Simulation summary

Task: estimate the evGW0@r2SCAN result for tetragonal Bi2 Ca5 O2 (space group P4/mmm, #123) (+2.4% biaxial strain in the (001) plane).
Answer: calculated band gap 2.37 eV

Q: What does DFT (PBEsol) give for orthorhombic Al5 Au1 Mo1 Ta1 (space group Pmm2, #25)?
A: The bulk elastic modulus is 152 GPa.

Task: estimate the N12 result for Hf2AlC MAX phase.
Answer: formation energy from the elements -0.76 eV atom⁻¹

Task: estimate the vdW-DF-cx result for PtAu4 (space group Immm).
Answer: density of electronic states g(E) within roughly 0.2 eV on either side of the Fermi level 0.379 states/eV per atom

Task: estimate the r2SCAN meta-GGA result for Mn2Ir4TlAl (space group P4/mmm) (remark: not the ground state).
Answer: polycrystalline P-wave velocity 4.243 km s⁻¹, isotropic aggregate V_S 1.908 km s⁻¹ and Debye temperature (elastic) 261.1 K

Task: estimate the PBEsol+DMFT result for rhombohedral Al4 Cu1 Mn1 Se8 (space group R3m, #160).
Answer: largest persistent d-electron local moment in the paramagnet 4.057 μB and largest instantaneous d-shell magnetic moment 4.161 μB

Q: What does r2SCAN meta-GGA give for tetragonal Ni1 Ru2 Ti1 (space group P4/mmm, #123) (on the lattice of WRu2Ni)?
A: The isotropic aggregate V_S is 3.148 km s⁻¹ and the Debye temperature (elastic) is 442.4 K.

Q: What does DFT (PBEsol) give for tetragonal scheelite bismuth vanadate?
A: The conduction-band effective mass is 1.05 m₀.

Task: estimate the HSE06 hybrid DFT result for rhombohedral Hf1 S7 Se1 Sn3 (space group R3m, #160) (remark: doubtful: it includes the strain energy of another functional's geometry).
Answer: formation energy from the elements -0.69 eV atom⁻¹

Task: estimate the DFT (PBEsol) result for Ta8Pt (space group I4/mmm).
Answer: density of electronic states g(E) within roughly 0.2 eV on either side of the Fermi level 0.709 states/eV per atom, polycrystalline shear modulus in the Voigt-Reuss-Hill approximation 82.28 GPa, E_Hill 219.7 GPa, elastic constant C11 326.7 GPa, elastic constant C12 174.2 GPa and elastic constant C13 173.9 GPa

Task: estimate the SevenNet-l3i5 (machine-learned potential) result for beta-tungsten (+2% uniaxial strain along [111]).
Answer: V/N 16.5 Å3/atom
Measurements on unstrained W (Pm-3n) find a volume of 16.42 Å³/atom (diffraction).

Q: What does DFT (PBEsol) give for rhombohedral Ca1 Cl6 Ti1 (space group R-3m, #166) (remark: doubtful)?
A: The conduction-band effective mass is 3.21 m₀.

Q: What does r2SCAN meta-GGA give for ScRhPtSn (space group I-4m2) (+4.5% biaxial strain in the (110) plane, other dimensions held)?
A: The average nearest-neighbour interatomic distance is 2.933 Å, the smallest first-neighbour distance of scandium is 2.933 Å and the maximum first-shell Sc–neighbour separation r_max is 3.120 Å.

Q: What does DFT (PBEsol) give for cubic Li1 Lu1 Ni1 Pb1 (space group F-43m, #216) (+1.5% biaxial strain in the (001) plane, other dimensions held)?
A: The total energy per atom referenced to zero strain is 4.557 meV atom⁻¹ and the avg. in-plane stress (+ = tension) is 2.769 GPa.

Q: What does MS0 give for triclinic As2 Br3 Fe2 N3 (space group P1, #1) (remark: doubtful: it includes the strain energy of another functional's geometry)?
A: The formation energy from the elements is 0.12 eV atom⁻¹.

Task: estimate the r2SCAN meta-GGA result for tetragonal Ba1 Cu1 F1 Se1 (space group P4/nmm, #129) (on the lattice of SrCuSeF).
Answer: conduction-band effective mass 0.43 m₀

Q: What does r2SCAN meta-GGA give for orthorhombic SrSnO3 (strontium stannate) (space group Imma, #74)?
A: The conduction-band effective mass is 0.33 m₀.

Task: estimate the r2SCAN meta-GGA result for tetragonal Br1 Cl4 Cs2 I1 Mo1 (space group I4mm, #107).
Answer: formation energy from the elements -1.59 eV atom⁻¹

Q: What does r2SCAN meta-GGA give for orthorhombic Ge1 Si1 V2 (space group Pmc21, #26) (on the lattice of Ti2SiGe)?
A: The density of electronic states g(E) within roughly 0.2 eV on either side of the Fermi level is 0.996 states/eV per atom.

Q: What does r2SCAN meta-GGA give for orthorhombic Co6 Hf1 Si6 Ta1 Ti1 (space group Fmm2, #42) (at 5 GPa)?
A: The maximum first-shell Co–neighbour separation r_max is 2.199 Å and the (V − V_0)/V_0 is -2.228 %.

Task: estimate the mBEEF result for hexagonal Ge2 Nb3 Pt3 Si1 (space group P-62m, #189).
Answer: density of electronic states g(E) within roughly 0.2 eV on either side of the Fermi level 0.704 states/eV per atom

Task: estimate the DFT (PBEsol) result for tetragonal Mn1 O4 Rb3 (space group I-42m, #121) (on the lattice of K3MnO4).
Answer: magnetization M 0.25 μ_B/atom

Q: What does HSE06 hybrid DFT give for triclinic Al1 P1 Se2 Te2 (space group P1, #1) (remark: doubtful)?
A: The direction-averaged hole mass m_h (harmonic mean) is 0.765 m₀.

Q: What does SevenNet-l3i5 (machine-learned potential) give for triclinic Cl3 Cu1 Fe1 I1 (space group P1, #1) (remark: not the ground state)?
A: The V/N is 31.7 Å3/atom.

Task: estimate the HSE06 hybrid DFT result for rock-salt TlCl (space group Fm-3m) (-1% biaxial strain in the (110) plane).
Answer: calculated direct band gap 3.277 eV, total energy per atom referenced to zero strain 0.694 meV atom⁻¹ and avg. in-plane stress (+ = tension) -0.274 GPa
In experiments on unstrained TlCl (Pm-3m), the smallest direct gap is 3.42 eV.

Q: What does DFT (PBEsol) give for monoclinic Hf1 O8 Ti3 (space group Cm, #8) (-2% biaxial strain in the (001) plane)?
A: The V/N is 11.8 Å3/atom.

Q: What does HSE12 give for tetragonal Ge1 O8 Zr3 (space group I-42m, #121) (at 4.5 GPa)?
A: The calculated band gap is 6.31 eV.

Task: estimate the SCAN result for Mn3HgS4 (space group Pmm2) (remark: not the ground state).
Answer: magnetization M 1.88 μ_B/atom

Task: estimate the HSE06 hybrid DFT result for rhombohedral As6 Ga6 In1 Sb1 (space group R3m, #160) (at 6 GPa).
Answer: calculated band gap 0.79 eV

Q: What does r2SCAN meta-GGA give for wurtz-stannite AgCd2GaS4 (-3% biaxial strain in the (001) plane)?
A: The conduction-band effective mass is 0.17 m₀.

Task: estimate the PBE0 result for triclinic Ga2 Mg1 S1 Se3 (space group P1, #1).
Answer: calculated band gap 3.72 eV

Task: estimate the DFT (PBEsol) result for orthorhombic Si6 V2 W1 (space group C222, #21) (-2% uniaxial strain along [001]).
Answer: density of electronic states g(E) within roughly 0.2 eV on either side of the Fermi level 0.413 states/eV per atom and uniaxial stress (+ tensile, − compressive) -9.124 GPa